K<sub>2</sub>WO<sub>3</sub>S [P-1], P dopant on a S site (P<sub>S</sub>), sublattice concentration 1/4
functional: r2SCAN+D3(BJ)
total magnetic moment per cell: 1 μ_B
max. atomic spin moment m<sub>s</sub>: 0.426 μ_B

NaLiPo [P4/nmm], Sb dopant on a Po site (Sb<sub>Po</sub>), sublattice concentration 1/8
functional: DFT (r2SCAN)
ΔE<sub>sub</sub>: 1.85 eV

HfTaFe<sub>2</sub>Ga<sub>10</sub> [I4/mmm]
functional: PET-OMat-S (machine-learned potential)
bulk modulus K: 114 GPa

Y<sub>2</sub>C<sub>3</sub>N<sub>6</sub> [C2/m]
functional: B3PW91
calculated largest spacing between adjacent energy levels near the Fermi level: 3.996 eV
calculated highest occupied to lowest unoccupied eigenvalue gap: 3.996 eV

LaFeSi [P4/nmm]
functional: hybrid DFT (HSE06)
D(E) averaged from about 0.4 eV below to about 0.4 eV above E<sub>F</sub>: 0.621 states/eV per atom

LiFeAl2O6 [C2/m], (010) surface, 4.2 Å film
functional: hybrid DFT (HSE06)
remark: not the ground state
VBM depth below vacuum: 7.16 eV

Mg<sub>4</sub>Cu<sub>2</sub>Zn [R-3m]
functional: DFT-PBEsol
cell volume per atom: 17.3 Å³/atom

In<sub>2</sub>Sn<sub>5</sub> [Immm], (100) surface plane, 8.4 Å thick
functional: DFT (r2SCAN)
remark: doubtful: it includes the strain energy of another functional's geometry
surface energy σ: 0.30 J/m2

UFeSi [Pnma], neutral Fe vacancy defect (Vac<sub>Fe</sub>), 24-atom cell, chemical potentials of the pure elements
functional: DFT (r2SCAN)
remark: doubtful: it includes the strain energy of another functional's geometry
defect formation energy: -0.67 eV

Ti2Ta4Nb [P-1], (010) surface, 12.2 Å film
functional: DFT (r2SCAN)
D(E) averaged from about 0.2 eV below to about 0.2 eV above E<sub>F</sub>: 1.312 states/eV per atom

Fr<sub>4</sub>IrO<sub>4</sub> [C2/m], neutral Fr vacancy defect (Vac<sub>Fr</sub>) (4-fold site), simulation box of 36 atoms
functional: DFT-PBEsol
remark: not the ground state; doubtful: the cell isn't fully relaxed
total magnetic moment per cell: 5.173 μ_B
max. atomic spin moment m<sub>s</sub>: 1.178 μ_B

IrPTe [Pca2<sub>1</sub>], Se dopant on a P site (Se<sub>P</sub>), sublattice concentration 1/8
functional: hybrid DFT (HSE06)
calculated largest spacing between adjacent energy levels near the Fermi level: 1.006 eV
calculated highest occupied to lowest unoccupied eigenvalue gap: 0.000 eV

lanthanum scandium oxide [P2<sub>1</sub>/m], neutral Sc antisite on the La site (Sc<sub>La</sub>), simulation box of 30 atoms
functional: hybrid DFT (HSE06)
calculated largest spacing between adjacent energy levels near the Fermi level: 5.233 eV
calculated highest occupied to lowest unoccupied eigenvalue gap: 5.233 eV
measured: undoped LaScO3 (Pnma): band gap 6.0 eV (onset of optical conductivity)

Ta<sub>3</sub>Al<sub>2</sub>C [P4<sub>1</sub>32], (001) surface plane, 7.0 Å thick
functional: WC
remark: doubtful: it includes the strain energy of another functional's geometry
surface energy σ: 3.02 J/m2

ordered MgSe<sub>0.5</sub>Te<sub>0.5</sub> [R3m], (11-20) surface plane, 6.6 Å thick
functional: DFT (LDA)
electron affinity (EA): 3.63 eV

MgScHfFe [P4mm], (110) surface plane, 10.8 Å thick
functional: mTASK
work function φ: 3.28 eV

NbMo2 [P-3m1]
functional: PET-MAD-S 1.6 (machine-learned potential)
G<sub>Hill</sub>: 71.45 GPa
E<sub>Hill</sub>: 185.9 GPa
C<sub>11</sub>: 246.0 GPa
C<sub>12</sub>: 105.7 GPa
C<sub>13</sub>: 116.5 GPa
C<sub>33</sub>: 234.4 GPa

Ba<sub>3</sub>Sr<sub>2</sub>Ca [Pm]
functional: PET-OMAD-S (machine-learned potential)
transverse wave speed c<sub>T</sub> in a polycrystalline solid: 1.238 km s⁻¹
Debye characteristic temperature from elastic data: 109.2 K

Cs<sub>2</sub>HgBr [Cmcm]
functional: hybrid DFT (HSE06)
calculated bandgap: 0.00 eV

InCuFe2Se4 [I-42m], neutral Fe vacancy, 32-atom cell
functional: DFT-PBEsol
remark: doubtful: the moment doesn't fit the electron count, so bands are partly filled on this k-mesh
D(E) averaged from about 0.4 eV below to about 0.4 eV above E<sub>F</sub>: 0.631 states/eV per atom
spin polarization near E<sub>F</sub>: -6.70 %
total magnetic moment per cell: 4.319 μ_B
max. atomic spin moment m<sub>s</sub>: 3.099 μ_B

ScInAlN<sub>3</sub> [P3m1], neutral N vacancy defect (Vac<sub>N</sub>) (next to 3 In and 1 Sc), simulation box of 48 atoms
functional: DFT (r2SCAN)
average nearest-neighbor outward relaxation at the defect site: -0.095 Å
largest displacement of a host atom: 0.114 Å

germanium(IV) selenide [I-42d], Li dopant on a Ge site (Li<sub>Ge</sub>), sublattice concentration 1/10
functional: r2SCAN+rVV10
total magnetic moment per cell: 3 μ_B
max. atomic spin moment m<sub>s</sub>: 0.308 μ_B

Mg3Y3Cu2Ga [P-62m], (10-10) surface, 12.9 Å film
functional: PET-OMat-S (machine-learned potential)
surface energy σ: 1.04 J/m2

γ2-Mn<sub>5</sub>Al<sub>8</sub> [R3m], Mo dopant on a Mn site (Mo<sub>Mn</sub>) (next to 7 Al and 5 Mn), sublattice concentration 1/10
functional: DFT (r2SCAN)
remark: doubtful
lattice parameter a: 12.90 Å
unit-cell parameter c: 7.919 Å
⟨d⟩ from the doped site to its 12 NNs: 2.717 Å
relative variation of the volume per atom: 2.046 %

CrMnAl [I4mm], (100) surface plane, 5.7 Å thick
functional: DFT-PBEsol
remark: doubtful: the cell's symmetry or starting geometry may have kept it from a lower structure
mean nearest-neighbour (NN) spacing: 2.247 Å
film thickness (nucleus to nucleus): 4.963 Å
shortest nearest-neighbor distance: 2.115 Å

GdNiAl [P-62m], (10-10) surface plane, 17.7 Å thick
functional: DFT (r2SCAN)
magnetic moment: 2.50 μB/atom

VB<sub>2</sub>F<sub>8</sub> [C2/m]
functional: HSE06+D3(BJ)
remark: doubtful
calculated largest spacing between adjacent energy levels near the Fermi level: 5.138 eV

Hf<sub>3</sub>AuCu<sub>2</sub>Zn<sub>3</sub> [P31m], neutral Hf antisite on the Cu site (Hf<sub>Cu</sub>), simulation box of 27 atoms
functional: HSE12s
D(E) averaged from about 0.4 eV below to about 0.4 eV above E<sub>F</sub>: 0.547 states/eV per atom

MgNi2In4 [R-3m], (10-11) surface, 11.1 Å film
functional: r2SCAN+rVV10
surface energy σ: 1.08 J/m2

nickel(II) aluminate [I4<sub>1</sub>/amd], Sn dopant on a Ni site (Sn<sub>Ni</sub>), sublattice concentration 1/4
functional: DFT (r2SCAN)
D(E) averaged from about 0.4 eV below to about 0.4 eV above E<sub>F</sub>: 0.228 states/eV per atom
spin polarization near E<sub>F</sub>: -73.40 %
total magnetic moment per cell: 4.46 μ_B
max. atomic spin moment m<sub>s</sub>: 1.462 μ_B

zinc-blende CdTe [F-43m], Nb substituting for Cd, 12.5% Nb
functional: PBEsol+SOC
total magnetic moment per cell: 2.924 μ_B
max. atomic spin moment m<sub>s</sub>: 1.716 μ_B
maximum absolute m<sub>orb</sub> over all atomic sites: 0.046 μ_B

Ta<sub>3</sub>Nb<sub>2</sub>Fe [Cmmm]
functional: r2SCAN+rVV10
D(E) averaged from about 0.4 eV below to about 0.4 eV above E<sub>F</sub>: 1.038 states/eV per atom
spin polarization near E<sub>F</sub>: 7.08 %
max. atomic spin moment m<sub>s</sub>: 1.869 μ_B